Simulation summary

[vdW-DF3-opt2] AlB2-type HfB2 (P6/mmm): formation enthalpy = -1.0 eV per atom [experiment: formation enthalpy -80 kcal/mol, or -1.16 eV/atom (298 K)]
[r²SCAN0] tetragonal PtS, r²SCAN-relaxed geometry: computed min. direct gap = 2.72 eV [experiment: optical gap 0.8 eV (300 K, direct)]
[r²SCAN] B2 CsI: computed Eg = 4.5 eV [experiment: band gap 6.2 eV]
[rev-vdW-DF2] alpha-NiS (P63/mmc): G (polycrystalline average) = 18.8 GPa, polycrystalline Young's modulus E = 53.9 GPa, ν (polycrystalline) = 0.437, elastic stiffness constant C11 = 182 GPa, elastic stiffness constant C12 = 144 GPa, elastic stiffness constant C13 = 104 GPa
[optB88-vdW] KAsSe2 (Cc): formation enthalpy = -0.6 eV per atom
[BLYP] ZnCr2Se4 (Fd-3m): formation enthalpy = -0.6 eV per atom
[PBE0] defect chalcopyrite ZnGa2S4 (I-4, tetragonal): computed min. direct gap = 4.18 eV
[G0W0 and the Wannier-Mott model, for the lowest exciton, which may be dark or indirect] tetragonal Tl6SeI4 (P4/mnc, tetragonal), after r2SCAN+rVV10 structural relaxation (remark: with the binding by the Wannier–Mott model): computed Eg^opt = 2.44 eV [experiment: band gap 1.86 eV (single crystal, indirect)]
[OFR2] Heusler Ni2TiGa (Fm-3m): spin magnetic moment of Ni = 0.00 Bohr magnetons, spin magnetic moment of Ti = 0.00 Bohr magnetons
[GGA-PBEsol] Pt (Fm-3m): longitudinal sound speed = 4.16 km s⁻¹, shear sound velocity = 1.71 km s⁻¹, Debye temperature θD = 233 K [experiment: longitudinal speed of sound 3.96 km/s (298 K), transverse speed of sound 1.7 km/s, Debye temperature 240 K (compiled low-temperature limit)]
[BLYP] Mg7Si4O14(OH)2 (C2): a-axis lattice constant = 10.393 Å, lattice parameter b = 11.806 Å, cell length c = 5.757 Å, β = 126.34 deg
[r²SCAN0] NaCl-type ThN: a-axis lattice constant = 5.150 Å [experiment: a = 5.144 Å (diffraction)]
[GGA-PBEsol] cubic Fe2VSn (Fm-3m, cubic) (remark: in its own antiferromagnetic order): net spin moment = 0.0 μ_B/atom
[optB88-vdW] rock-salt KCl: computed Eg = 5.2 eV [experiment: band gap 8.4 eV (rocksalt)]
[SCAN] tetragonal PbTiO3 (P4mm): a-axis lattice constant = 3.846 Å, cell length c = 4.415 Å [experiment: a = 3.896, c = 4.136 Å (tetragonal perovskite type)]
[MS2] AlB2-type MgB2 (P6/mmm): G (polycrystalline average) = 125 GPa, polycrystalline Young's modulus E = 295 GPa, ν (polycrystalline) = 0.183, elastic stiffness constant C11 = 451 GPa, elastic stiffness constant C12 = 60.5 GPa, elastic stiffness constant C13 = 40.8 GPa [experiment: shear modulus 115.6 GPa (polycrystal, 295 K, resonant ultrasound spectroscopy), Young's modulus 273.5 GPa (ceramic, resonant ultrasound spectroscopy), Poisson's ratio 0.181 (ceramic, resonant ultrasound spectroscopy)]
[GGA-PBEsol] monoclinic HfO2: formation enthalpy = -3.6 eV per atom [experiment: formation enthalpy -1144 kJ/mol (monoclinic)]
[r²SCAN+rVV10 with independent particles and HSE06's gap, where absorption reaches 1 per μm] orthorhombic CsCeCdSe3 (Cmcm, orthorhombic), after r2SCAN+rVV10 structural relaxation: computed Eg^opt = 3.77 eV [experiment: band gap 2.4 eV (orthorhombic)]
[B3LYP] tetragonal NaBH4 (P4_2/nmc, tetragonal): G (polycrystalline average) = 8.56 GPa, polycrystalline Young's modulus E = 22.2 GPa, ν (polycrystalline) = 0.298
[LDA] cubic LaRu4P12 (Im-3, cubic): G (polycrystalline average) = 109 GPa, polycrystalline Young's modulus E = 273 GPa, ν (polycrystalline) = 0.255, elastic stiffness constant C11 = 328 GPa, elastic stiffness constant C12 = 115 GPa, elastic stiffness constant C13 = 115 GPa
[HSE] orthorhombic K3Cu3Th2S7 (Cmcm, orthorhombic): computed Eg = 2.4 eV [experiment: optical gap 2.49 eV (at an unstated temperature, by optical spectroscopy)]
[PBE+U] BaFeSi4O10 (P4/ncc): formation enthalpy = -3.0 eV per atom
[BEEF-vdW] chalcopyrite CuInTe2: average volume per atom = 32 Å³ per atom [experiment: volume 29.33 Å³/atom (diffraction)]
[G0W0@HSE06] zinc-blende AlAs, r²SCAN-relaxed geometry: computed Eg = 2.6 eV [experiment: band gap 2.16 eV (approximate)]